Simulation summary

crystal, symmetry, case, lab value, functional, remark, highest phonon wavenumber at q = 0 (without LO–TO splitting) [cm-1]
C2H5N7O4, #14, -, -, CHGNet 0.3.0+D3(BJ) (machine-learned potential), doubtful: it relaxed to a cell whose proportions differ from the given one's by over 8%; without LO-TO splitting, 3232
C10H6S2, #2, -, -, r²SCAN+D3(BJ), without LO-TO splitting, 3247
CrMnIrNi, #47, -, -, DFT-PBEsol, not the ground state; doubtful; without LO-TO splitting, 263
PtAgRu6, #10, -, -, DFT-HSE06, without LO-TO splitting, 251
Mg8SeTe7, Pmm2, -, -, DFT-PBEsol, without LO-TO splitting, 288
Ti2GaC, #160, -, -, DFT-PBEsol, without LO-TO splitting, 669
RbTlZn2Sb2, #164, -, -, PET-OMat-S (machine-learned potential), without LO-TO splitting, 186
YTaN2O, Ima2, -, -, DFT-PBEsol, without LO-TO splitting, 913
zincblende gallium antimonide, #216, -1.6% biaxial strain in the (001) plane, "unstrained GaSb (zinc blende, F-43m): highest zone-centre phonon = 225.6 cm⁻¹ (Raman scattering)", PET-OMAD-S (machine-learned potential), without LO-TO splitting, 221
magnesium metatitanate, #99, -, "MgTiO3 (R-3): highest zone-centre phonon = 714 cm⁻¹ (powder, 293 K, Raman spectroscopy)", DFT-PBEsol, without LO-TO splitting, 809
CuSiSbS, R3m, -, -, MACE-MPA-0+D3(BJ) (machine-learned potential), without LO-TO splitting, 448
RhCoCdAl, #216, -, -, DFT-PBEsol, without LO-TO splitting, 266
PbZn2S3, P3m1, -, -, MACE-MPA-0 (machine-learned potential), without LO-TO splitting, 304
CaScTl6, #123, -, -, PET-OMat-S (machine-learned potential), without LO-TO splitting, 139
GaPd6Te, P4/mmm, -, -, DFT-PBEsol, without LO-TO splitting, 214
NaBeAs, #194, -2% biaxial strain in the (10-10) plane, -, DFT-PBEsol, without LO-TO splitting, 610
PdAg2Sn4, C2/m, -, -, PET-OMat-S (machine-learned potential), without LO-TO splitting, 173
Ag5Au3, #38, -, -, PET-OMat-S (machine-learned potential), without LO-TO splitting, 153
CaZn2Ga, #166, -, -, DFT-PBEsol, without LO-TO splitting, 211
CuPd3Au2Sn8, Pm, -, -, PET-OMat-S (machine-learned potential), without LO-TO splitting, 174
In4PSb3, #121, -, -, DFT-PBEsol, without LO-TO splitting, 293
Ba2LaAu, #59, -, -, PET-OMat-S (machine-learned potential), without LO-TO splitting, 109
Ca4MgZn3Ge4, Imm2, -, -, SevenNet-0 (machine-learned potential), without LO-TO splitting, 276
Ag3Sb2, #72, -, -, MACE-MPA-0 (machine-learned potential), without LO-TO splitting, 146
SnGe12C3, #6, -, -, PET-OMat-S (machine-learned potential), without LO-TO splitting, 602
CoNi4Al5, #156, -, -, MACE-MPA-0 (machine-learned potential), without LO-TO splitting, 355
C7H10O5, #4, at 1.5 GPa, -, r²SCAN+D3(BJ), without LO-TO splitting, 3295
Ba3Al2Se6, I4/mmm, -, -, MACE-MPA-0 (machine-learned potential), without LO-TO splitting, 351
Ba2PH, #129, -, -, PET-OMat-S (machine-learned potential), without LO-TO splitting, 919
SnSi3Te8, #5, -, -, MACE-MPA-0 (machine-learned potential), without LO-TO splitting, 329
Ga4PBi3, #160, -, -, PET-MAD-S 1.6 (machine-learned potential), without LO-TO splitting, 328
rutile magnesium fluoride, -, -, "highest zone-centre phonon = 511.2 cm⁻¹ (rutile, single crystal, 300 K, Raman spectroscopy)", optB88-vdW, doubtful: the differences between the cells may be largely numerical noise or rounding; without LO-TO splitting, 511